Calculated properties

Crystal, Symmetry, System, Theory, Remark, Result, experiment
Sn2Si3, C2/m, on the lattice of Ge2Si3, PBEsol, -, average nearest-neighbor distance ⟨dNN⟩ 2.352 angstrom; average distance from the Sn site to its 4 nearest neighbors 2.421 angstrom, -
TiS2, P-3m1, -, PBE+D3(BJ), -, elastic tensor component C13 11.74 GPa; elastic tensor component C33 59.02 GPa; elastic tensor component C44 20.94 GPa; Hill-averaged Poisson ratio 0.192, -
SnBeS2, Cm, -, MACE-MPA-0+D3(BJ) (machine-learned potential), -, bulk modulus 39 GPa, -
marcasite FeS2, "Pnnm, orthorhombic", biaxially strained by -1% in the (001) plane, GW (G0W0@PBEsol), "doubtful: the step to a band edge, which was taken from another method's bands, may not hold here", theoretical bandgap 0.69 eV, -
LuPt2Si2, I4/mmm, -, PBEsol, -, volume 16.5 Å^3/atom, volume 16.67 Å³/atom (diffraction)
tetragonal GeSi3O8, "P-4, tetragonal", -, LDA, -, theoretical min. direct gap 5.056 eV, -
trigonal Zn2SSe, "P3m1, trigonal", -, GW (G0W0@PBE), -, theoretical bandgap 2.48 eV, -
trigonal NbZrHfN3, "P3m1, trigonal", biaxially strained by +0.5% in the (0001) plane, PBE, -, unit-cell edge length a 3.221 angstrom; c 7.769 angstrom; mass per unit volume 9.628 g/cm³; average nearest-neighbor distance ⟨dNN⟩ 2.245 angstrom; shortest bond length from N to its first coordination sphere 2.234 angstrom; maximum first-shell N–neighbour separation r_max 2.324 angstrom, -
ZnCdO2, P4/mmm, "+3.6% biaxial strain in the (100) plane, other dimensions held", PBEsol, without LO-TO splitting, highest phonon wavenumber at q = 0 (without LO–TO splitting) 394 cm⁻¹, -
monoclinic Al4Ga2PAs5, "Cm, monoclinic", -, GFN1-xTB (tight binding), without LO-TO splitting, highest phonon wavenumber at q = 0 (without LO–TO splitting) 399 cm⁻¹, -
orthorhombic IrWO4, "Pmmm, orthorhombic", -, PBEsol, -, theoretical bandgap 0.00 eV, -
CuIn, Imma, -, PBEsol, -, density of states within about 0.2 eV of the Fermi energy 0.277 states/eV per atom; avg. Fermi velocity vF 10.77 10⁵ m/s, -
orthorhombic Ni3Co3Fe2, "Pmc21, orthorhombic", applied [001]–[010] shear of +1.8%, PBEsol, -, magnetic moment 1.46 Bohr magnetons per atom, -
Ge2Sn, P3m1, "-2.25% biaxial strain in the (0001) plane, other dimensions held", PBE, doubtful, E_strain 11.34 meV/atom, -
tetragonal ZrHfGe2O8, "I-4, tetragonal", -, PBE, -, effective mass of electrons 0.88 m_0, -
tetragonal BiAgCs2Br6, "P4/mmm, tetragonal", "33% unlike-species pairs, P4/mmm ordering", PBEsol, -, E − E(Fm-3m ordering) 53.04 meV/atom, -
rock-salt ScN, -, applied [110]–[001] shear of +1.12%, PBE, -, density of states within about 0.2 eV of the Fermi energy 0.023 states/eV per atom, -
C49 TiSi2, -, -, PBEsol, -, density of states within about 0.2 eV of the Fermi energy 0.263 states/eV per atom; direction-averaged Drude plasma frequency 3.373 eV; direction-averaged ρλ 21.23 10⁻¹⁶ Ω m²; energy per atom referenced to the Fddd structure -1.96 meV/atom, TiSi2 (Fddd): plasma energy 4.2 eV (Drude fit to optical constants)
trigonal ZnMg2STe2, "P3m1, trigonal", -, PBE, -, unit-cell edge length a 4.335 angstrom; c 10.77 angstrom; mass per unit volume 3.801 g/cm³; average nearest-neighbor distance ⟨dNN⟩ 2.603 angstrom, -
orthorhombic Co3PdSi8, "Cmmm, orthorhombic", -, SevenNet-0 (machine-learned potential), -, ΔEf -0.42 eV/atom, -
InSbTe3, -, two-dimensional structure, PBE, -, unit-cell edge length a 4.310 angstrom; b-axis lattice constant 7.353 angstrom; average nearest-neighbor distance ⟨dNN⟩ 2.979 angstrom; distance between the outermost atomic planes 7.251 angstrom; shortest bond length from Te to its first coordination sphere 2.937 angstrom; maximum first-shell Te–neighbour separation r_max 3.242 angstrom, -
19H-SiC, "P3m1, trigonal", "+4.5% strain along [0001], no Poisson relaxation", GFN1-xTB (tight binding), -, effective mass of electrons 0.62 m_0, "unstrained SiC (alpha, wurtzite, P63mc): electron mass 0.6 m_e (300 K)"
rhombohedral Nb2LiNaO6, "R3, rhombohedral", biaxially strained by -1.2% in the (0001) plane, PBEsol, -, volume 11.2 Å^3/atom, -
rhombohedral Zn4HfLa2Ca, "R-3m, rhombohedral", -, MACE-MPA-0 (machine-learned potential), -, ΔEf -0.22 eV/atom, -